Computed values

With PBE0, we obtain for Sr2BaS3 [#164] a theoretical min. direct gap of 4.337 eV.

With HLE17, we obtain for Nb2SrBa3O9 [#164] a theoretical min. direct gap of 3.287 eV.

Calculations on Mg3BN3 [#123] (+2% uniaxial strain along [001]) with HSE06 yield a theoretical min. direct gap of 1.693 eV.

With r2SCAN, we obtain for Tl4PI [#166] (on the lattice of Cs4PI) a theoretical min. direct gap of 0.171 eV.

With HSE12, we obtain for AlAgS2 [#156] a theoretical min. direct gap of 3.302 eV. In the lab, AlAgS2 (chalcopyrite, I-42d) shows a band gap of 3.13 eV.

Calculations on SnTlAgCl5F [#1] with r2SCAN+rVV10 yield a theoretical min. direct gap of 2.731 eV.

Calculations on rock-salt CaO [#225] (at 12 GPa) with r2SCAN yield a theoretical min. direct gap of 4.507 eV. Measurements on CaO (NaCl structure, Fm-3m) at ambient pressure find a smallest direct gap of 6.88 eV (2 K, at X).

With HSE12, we obtain for TiGa2CaO6 [#146] a theoretical min. direct gap of 5.555 eV.

With TM, we obtain for GaAuHf [#216] (+1% biaxial strain in the (001) plane) a theoretical min. direct gap of 0.769 eV.

With HSE06, we obtain for BeO2 [#205] a theoretical min. direct gap of 6.794 eV.

With evGW0@r2SCAN, we obtain for wolframite-type VInO4 a theoretical min. direct gap of 3.428 eV.

With HSE06, we obtain for chalcopyrite GaCuTe2 [#122] (-1.5% uniaxial strain along [110]) a theoretical min. direct gap of 1.322 eV, an E_strain of 1.436 meV per atom and a tension-positive uniaxial stress of -1.115 GPa. In the lab, unstrained GaCuTe2 (I-42d) shows a band gap of 1.2 eV.

With HISS, we obtain for Zn2Cd2BeTe5 [#160] a theoretical min. direct gap of 2.225 eV and a directionally averaged hole effective mass (harmonic mean) of 0.318 m_0.

Calculations on Ga5InAs6 [#146] with HSE06 yield a theoretical min. direct gap of 1.095 eV.

Calculations on BaMg2S3 [Immm] with TASK yield a theoretical min. direct gap of 3.808 eV.

Calculations on RuBa2N2 [#139] with HSE06 yield a theoretical min. direct gap of 0.396 eV.